C14H19BO4 in P21 / r2SCAN+rVV10 shifted to the HSE06 gap / n (λ = 589 nm, E at 37° to c) 1.60 / index of refraction along b at a wavelength of 589 nm 1.69 / index of refraction at 14° to the a-axis for a wavelength of 589 nm 1.75
C7H5ClN2O3 in P21/c / r2SCAN+rVV10 / energy offset between the first and second valence bands 0.00 eV
Hf2N2S in P-3m1 / GW (G0W0 from r2SCAN) / computed min. direct gap 3.03 eV / renormalisation factor Z at the valence-band maximum 0.78 / quasiparticle weight at the conduction band minimum 0.81 / computed band-gap energy (incl. SOC) 1.90 eV / computed direct gap Eg,dir with spin-orbit coupling included 3.03 eV
VTiKBr6 in C2/c / r2SCAN+U+rVV10 / computed min. direct gap 1.24 eV
LaKSiO4 in Pnma / r²SCAN / computed min. direct gap 5.15 eV
MnRbGeBr5 in C2/c / r2SCAN+U+rVV10 / separation of the two highest valence bands in the VBM spin channel 0.67 eV
AlIrCoMg in F-43m / r²SCAN / Co-site μ_spin magnitude (incl. SOC) 1.26 μB
Ag2CaTeS4 in Imma / HSE / computed VBM–CBM gap 0.3 eV
NiZnAg2F6 in P-1 / r2SCAN+U / Vzz(Ag) -3.75 ×10²¹ V/m² / EFG asymmetry (Ag) 0.29 / Vzz(Zn) 0.49 ×10²¹ V/m² / EFG asymmetry (Zn) 0.40 / magnitude of the Zn quadrupole coupling constant 1.43 MHz / highest NQR transition frequency for Zn 0.418 MHz
antipovite (Cu5O10P2) / r²SCAN / effective hole mass at 30 degrees from the direction perpendicular to the a–c plane 2.4 m_e / hole effective mass at 29 degrees from the crystallographic a direction 7.9 m_e
NbScO4 in C2/m / r²SCAN / avg. Bader vol. (Sc) 8.6 Å3 / avg. Bader vol. (Nb) 9.5 Å3 / avg. Bader vol. (O) 15.6 Å3
PtLaBaTe3 in Cmcm / r2SCAN+rVV10 / abs. cross section per particle volume (small sphere in water, 400–700 nm) 8.2 μm²/μm³ / abs. cross section per particle volume (small sphere in water, 700–1350 nm) 7.1 μm²/μm³
LaRh2B2 in I4/mmm / r²SCAN / absorptive part of the interband relative permittivity at 0.5 eV 12 / absorptive part of the interband relative permittivity at 0.75 eV 12 / absorptive part of the interband relative permittivity at 1 eV 18 / absorptive part of the interband relative permittivity at 1.25 eV 20 / absorptive part of the interband relative permittivity at 1.5 eV 19 / absorptive part of the interband relative permittivity at 2 eV 15
Na2Ga2SiS6 in Fdd2 / r2SCAN shifted to the HSE06 gap / direct-transition absorption onset at α = 1 × 10⁴ cm⁻¹ 4.25 eV / computed excess of the optical onset over the energy gap 0.23 eV / direct-transition absorption onset at α = 10 × 10⁴ cm⁻¹ 4.63 eV / direct optical absorption coefficient α at λ = 589 nm 0.00 per μm / maximum theoretical PV efficiency for a 0.5-micrometer-thick absorber (direct absorption only) 0.0 %
PuAlBa2S5 in Cmc21 / r2SCAN+rVV10 / heat of formation -2.1 eV atom⁻¹
ScAuGeS3 in Cmcm / r²SCAN / computed slope of the minimum direct gap vs. ln(V/V0) 2.82 eV / bulk modulus 52.6 GPa
Bi6GaNb3O18 in P1 / r²SCAN / electron effective mass mn* (density of states) 1.7 m_e / effective conduction band density of states (300 K) 5.5e+19 cm⁻³ / CB1–CB2 separation 0.50 eV / hole effective mass mp* 6.5 m_e / valence band DOS mass 11 m_e / valence-band effective DOS at 300 K 9.2e+20 cm⁻³
EuN2H14B2 in Pbcn, 151Eu Mössbauer spectroscopy / r2SCAN+rVV10 / europium isomer shift referenced to EuF3 -13.6 mm/s / quadrupolar coupling constant at the Eu nucleus -17.44 mm/s / Vzz(Eu) -13.9 ×10²¹ V/m² / EFG asymmetry (Eu) 0.43
PtSrSb in P63/mmc / r2SCAN+rVV10 / heat of formation -1.1 eV atom⁻¹
BeP2O6 in P21/c / r²SCAN / volume per atom 12 Å³ per atom [lab value: volume 11.51 Å³/atom (diffraction)]
ordered K0.5Na0.5PbF3 in P21/c / r²SCAN / avg. Bader vol. (K) 19.2 Å3 / avg. Bader vol. (Na) 8.1 Å3 / avg. Bader vol. (Pb) 23.7 Å3 / avg. Bader vol. (F) 16.5 Å3
CrBiSe2 in R-3m / r2SCAN+rVV10 (remark: metallic, and in good metals electrons carry most of the heat) / Pugh's ratio B/G 3.34 / longitudinal wave velocity 3.64 km s⁻¹ / S-wave velocity VS 1.68 km s⁻¹ / vm 1.90 km s⁻¹ / T_Debye 195 K / minimum lattice thermal conductivity κ_min 0.46 W/mK
GaAu4Cu8 in Pmm2 / r²SCAN / nearest-neighbour Cu–Ga distance 2.31 Å / nearest-neighbour Cu–Au distance 2.55 Å / smallest copper–copper separation d_min 2.55 Å
InAsO4 in I41/a / r²SCAN / Pugh's ratio B/G 2.82 / longitudinal wave velocity 6.09 km s⁻¹ / S-wave velocity VS 2.99 km s⁻¹ / vm 3.36 km s⁻¹ / T_Debye 451 K / minimum lattice thermal conductivity κ_min 1.4 W/mK
Y3RhIr2Zn2In in Amm2 / r²SCAN / hyperbolic spectral bandwidth Δ(ħω) 0.00 eV / average interband ε₂ between 800 and 2500 nm 46
Sc3Te4 in C2/m / r2SCAN+rVV10 / ρλ along the worst axis 210 ×10⁻¹⁶ Ω m²
Ni7SnAs2 in I4/mmm / r²SCAN / heat of formation -0.2 eV atom⁻¹
BaCs3Ge2Br9 in P-3m1 / r2SCAN+rVV10 shifted to the HSE06 gap / RI (long-wavelength limit) 2.03 / ion-clamped dielectric constant 4.12 / real refractive index (589 nm) 2.17 / long-wavelength Δn 0.005 / 589 nm birefringence 0.015 / Abbe number Vd 8.0
PdWHf2 in P4/mmm / r²SCAN / real permittivity ε′ at 633 nm 2.7 / imaginary dielectric function ε2(633 nm) 22
PuNaCl4 in P4/mmm / r2SCAN+U / Vzz(Na) -0.13 ×10²¹ V/m² / EFG asymmetry (Na) 0.36 / magnitude of the Na quadrupole coupling constant 0.328 MHz / highest NQR transition frequency for Na 0.167 MHz / Vzz(Cl) -5.09 ×10²¹ V/m² / EFG asymmetry (Cl) 0.88
RhMgF6 in P312 / r²SCAN / per-atom electron population of the occupied Rh(4d) states 6.6 / occupied Rh 4d band center relative to the valence band maximum -3.29 eV / per-atom electron population of the occupied F(2p) states 5.6 / occupied F 2p band center relative to the valence band maximum -3.76 eV
CoTcTiGe in F-43m / r2SCAN + spin-orbit coupling / r2SCAN-calculated gap including spin-orbit effects 0.13 eV